DFT results

monoclinic Al1 In1 O3 [Cc], (010) facet, 6.1 Å thick film by HSE06@PBE → calculated electronic band gap 3.6 eV
rhombohedral Cd1 Pb1 Se1 Te1 [R3m] by r²SCAN → length of lattice vector a 4.330 angstrom, unit cell dimension c 21.21 angstrom
FeSi-type RuSi by PBE → average volume per atom 13 Å³ per atom
trigonal C4 N4 Ta1 V3 Zr4 [P3m1] by PBEsol → formation energy -0.7 eV per atom
trigonal C1 Ge5 Si2 [P3m1], (11-20) facet, 3.8 Å thick film by PET-OMAD-S (machine-learned potential) (remark: doubtful: the cells may differ in a second way, such as a distortion that only some of them made, so their differences needn't come from the stated change) → surface energy σ 0.6 J/m²
monoclinic Al1 In1 N4 Sc2 [Cm], point defect Al_Sc^{×} (site 1 of 2), simulation box of 32 atoms by PBE → average outward movement of the atoms coordinating the defect site -0.103 angstrom, maximum host-atom displacement 0.253 angstrom
tetragonal Nb1 W2 [I4/mmm], (001) facet, 19.4 Å thick film by PBE → ⟨d_NN⟩ 2.736 angstrom, film thickness measured between the outermost atomic centers 17.43 angstrom, minimum interatomic distance 2.680 angstrom
orthorhombic H3 Ti2 Zr1 [Ama2], point defect Ti_Zr^{×}, simulation box of 24 atoms by PBE → average outward movement of the atoms coordinating the defect site -0.116 angstrom, maximum host-atom displacement 0.125 angstrom
orthorhombic B2 In1 N3 [Cmc2_1] by PET-MAD-S 1.6 (machine-learned potential) → formation energy -0.7 eV per atom
cubic Fe1 Mn1 [Pm-3m], (110) facet, 11.6 Å thick film by MEAM (force field) → surface energy σ 1.8 J/m²
tetragonal N2 Sc1 Y1 [P4/mmm] by SevenNet-l3i5 (machine-learned potential) → average volume per atom 13 Å³ per atom
tetragonal O6 Sn1 Sr2 Zr1 [I4/m], (100) facet, 8.7 Å thick film by PBE → ⟨d_NN⟩ 2.132 angstrom, film thickness measured between the outermost atomic centers 7.891 angstrom, minimum interatomic distance 1.933 angstrom
Ruddlesden–Popper Sr3Ti2O7 [I4/mmm], neutral O vacancy (site 3 of 3), 48-atom cell by PBE (remark: doubtful: the moment doesn't fit the electron count, so bands are partly filled on this k-mesh) → net spin magnetization integrated over the cell 0.894 μ_B, largest local spin magnetic moment μ_spin 0.084 μ_B
hexagonal Mo1 N2 V1 [P6_3/mmc], point defect W_V, substituted fraction x = 1/8 by MACE-MPA-0 (machine-learned potential) → energy of substitution 1.2 eV
Ga2SeS [P-6m2] by LDA → calculated largest gap near E_F 0.778 eV, calculated energy of the lowest unoccupied state relative to the highest occupied state 0.778 eV
monoclinic Mo2 Nb2 W1 [C2/m], (110) facet, 12.7 Å thick film by PBE → electronic DOS in a window of about ±0.2 eV centered on the Fermi energy 0.775 states/eV per atom
tetragonal Ag1 K1 [P4/mmm] by RPBE → average volume per atom 39 Å³ per atom
Sr2MgB2O6 [C2/m], (100) surface, 4.0 Å film by PBEsol (remark: doubtful: it includes the strain energy of another functional's geometry) → surface energy σ 1.1 J/m²
Ta3B4 [Immm], F substituting for B (9-fold site), 1 in 20 by PBEsol → electronic DOS in a window of about ±0.4 eV centered on the Fermi energy 0.266 states/eV per atom
Cu, (111) facet, 16.8 Å thick film by PBE → work function φ 4.7 eV [experiment: work function = 4.94 eV (fcc, (111) face, photoemission spectral width with He I)]
trigonal Ni1 Se1 Te1 [P3m1] by LDA → electronic DOS in a window of about ±0.4 eV centered on the Fermi energy 0.481 states/eV per atom
wurtzite MgS [P63mc], (10-10) surface, 7.0 Å film by WC (remark: doubtful: it includes the strain energy of another functional's geometry) → surface energy σ 0.6 J/m²
Cd2SnS3 [P21/m] by PET-MAD-S 1.6 (machine-learned potential) → elastic Debye temperature θ_D 271.7 K
orthorhombic Pb4 S2 Se1 Te1 [Pmmm] by PBEsol → average volume per atom 28 Å³ per atom
CsCl-type CaTl, point defect Hf_Ca, doped with 12.5% hafnium by r²SCAN → length of lattice vector a 3.816 angstrom, average distance from the dopant site to its 8 nearest neighbors 3.151 angstrom, change in average atomic volume -3.242 %
rutile CrO2 [P4_2/mnm], (100) facet, 11.1 Å thick film by vdW-DF-cx → calculated electronic band gap 0.0 eV
rhombohedral Cu1 In1 S1 Se1 [R3m], (11-20) facet, 4.0 Å thick film by PBE → E_vac − E_CBM 4.0 eV
IrAl3 [P63/mmc], (11-20) surface, 4.3 Å film by PBEsol → electronic DOS in a window of about ±0.2 eV centered on the Fermi energy 0.344 states/eV per atom
β-PbF2, (111) facet, 10.4 Å thick film by HSE06 → E_vac − E_CBM 2.1 eV
Nb1 S8 Ta1 W2, freestanding sheet by r²SCAN → work function φ 6.0 eV
Ta2NbN3 [P-62c], V substituting for Ta (6-fold site), 25% V by r²SCAN → electronic DOS in a window of about ±0.4 eV centered on the Fermi energy 0.146 states/eV per atom
rhombohedral Hg1 Se1 Te1 Zn1 [R3m], (11-20) facet, 8.8 Å thick film by PBE+D4 → IP 5.1 eV